MACE-MPA-0 (machine-learned potential) predicts that rock salt zinc(II) selenide has a volume of 19.2 Å³ per atom. Measurements on ZnSe (F-43m) find a volume of 22.76 Å³/atom (diffraction). SevenNet-l3i5 (machine-learned potential) predicts that Cu2InGaTe2Se2 (Fmm2, no. 42) has a volume of 26.6 Å³ per atom. MACE-MPA-0 (machine-learned potential) gives Co2Pt8ZnCd (I4/mmm) (at 5 GPa) a volume of 14.7 Å³ per atom. SevenNet-0 (machine-learned potential) gives CaRhCoP2 (I-4m2, no. 119) a volume of 15.1 Å³ per atom. SevenNet-l3i5 (machine-learned potential) predicts that CdGa2S3Se (P1) has a volume of 24.5 Å³ per atom. PBEsol predicts that AgAl3 (P2/c, no. 13) has a volume of 16.3 Å³ per atom. BEEF-vdW predicts that BaLaF5 (C2/c, no. 15) has a volume of 17.5 Å³ per atom. r2SCAN predicts that Sn4S3Se (I4/mmm) has a volume of 25.3 Å³ per atom. PBEsol predicts that Hf2NbRh6Zn3 (Immm, no. 71) has a volume of 14.7 Å³ per atom. r2SCAN predicts that TaVPt2 (Fmmm, no. 69) has a volume of 15.1 Å³ per atom. r2SCAN predicts that Mg2BiSbO6 (R-3, no. 148) has a volume of 13.2 Å³ per atom. LDA predicts that CaCu2In (P4/mmm, no. 123) has a volume of 17.7 Å³ per atom. r2SCAN-L predicts that KMgCdInSe2S2 (C2, no. 5) has a volume of 27.9 Å³ per atom. SOGGA gives In3Ga2AsSb4 (R3m, no. 160) a volume of 30.6 Å³ per atom. MACE-MPA-0 (machine-learned potential) predicts that lead monoxide (Imm2, no. 44) (+1.6% (001) biaxial strain) has a volume of 22.9 Å³ per atom. In the lab, unstrained PbO (P4/nmm) shows a volume of 19.64 Å³/atom (diffraction). LDA predicts that Lu2InGaN4 (Amm2, no. 38) has a volume of 14.4 Å³ per atom.